First-principles data

GaTa3C2 (P63/mmc, hexagonal) by r2SCAN+SOC => cell volume per atom 13.1 Å^3/atom
WBaF6 (Fm-3m, cubic), uniaxial strain ∥ [001]: -1% by PBEsol => cell volume per atom 23.0 Å^3/atom
CdLi2SiSe2Te2 (Fmm2, orthorhombic) by r2SCAN+D3(BJ) => cell volume per atom 26.4 Å^3/atom
Al2GaInSbAs3 (Cm, monoclinic) by PET-OMAD-S (machine-learned potential) => cell volume per atom 25.5 Å^3/atom
AlGa2As3 (I-4m2, tetragonal), -1% (001) biaxial strain by r2SCAN => cell volume per atom 22.5 Å^3/atom
SrIn2P2 (P63/mmc) by LDA => cell volume per atom 25.2 Å^3/atom [expt.: volume = 25.86 Å³/atom (90 K, diffraction)]
K3Na6AsP2 (Immm) by PBEsol => cell volume per atom 23.5 Å^3/atom
CuCo2W (I4/mmm, tetragonal) by MACE-MPA-0 (machine-learned potential) => cell volume per atom 12.0 Å^3/atom